Computed values

Within DFT (PBE), antifluorite Li₂Se is found to have an atomic volume of 18.1 Å³ per atom. Experiment gives it a volume of 18.05 Å³/atom (diffraction).
Within DFT (PBEsol), tetragonal Ca₂TiPbO₆ (space group #123) (remark: doubtful) is found to have a harmonic average of the effective mass of holes over crystal directions of 0.519 mₑ.
Within hybrid DFT (HSE06), monoclinic Ta₃VO₁₀ (space group #6) (P = 10 GPa) is found to have a calculated Eg^dir of 3.267 eV.
rock-salt InN was studied in DFT (PBEsol), where its K0 equals 179 GPa. In experiments on InN (Fm-3m), the bulk modulus is 170 GPa (rocksalt).
Within rSCAN, Heusler Ni2MnSn (space group Fm-3m) (+1.6% biaxial strain in the (111) plane) is found to have a calculated Eg of 0.00 eV.
Within DFT (PBEsol), trigonal Ga₂InNSb₂ (space group #156) is found to have an atomic volume of 24.2 Å³ per atom.
Within RPBE, hexagonal Zr₆BiSb (space group #187) is found to have an electronic density of states near the Fermi level (within about 0.2 eV) of 1.241 states/eV per atom.
Within DFT (r2SCAN), triclinic Al₂Ga₄P₃As₃ (space group #1) (uniaxially strained by -3% along [010]) is found to have a harmonic average of the effective mass of holes over crystal directions of 0.230 mₑ, an E_strain of 8.052 meV per atom and a tension-positive uniaxial stress of -3.978 GPa.
Within PBE0@PBE, 3C-SiC (space group F-43m) is found to have a calculated Eg of 2.89 eV. In experiments on it, the band gap is 2.2 eV (3C, 298 K).
trigonal Hf₆CN₅ (space group #164) (uniaxially strained by +0.5% along [11̄00]) was studied in DFT (r2SCAN), where its electronic density of states near the Fermi level (within about 0.4 eV) equals 0.264 states/eV per atom, its E_strain equals 0.319 meV per atom and its tension-positive uniaxial stress equals 1.960 GPa.
Within optB88-vdW, orthorhombic CsInCl₂ (space group #63) is found to have a harmonic average of the effective mass of holes over crystal directions of 0.742 mₑ.
Within PET-OMAD-S (machine-learned potential), TaSi2 (space group I4/mmm) (remark: without LO-TO splitting) is found to have a highest phonon wavenumber at q = 0 (without LO–TO splitting) of 337 1/cm.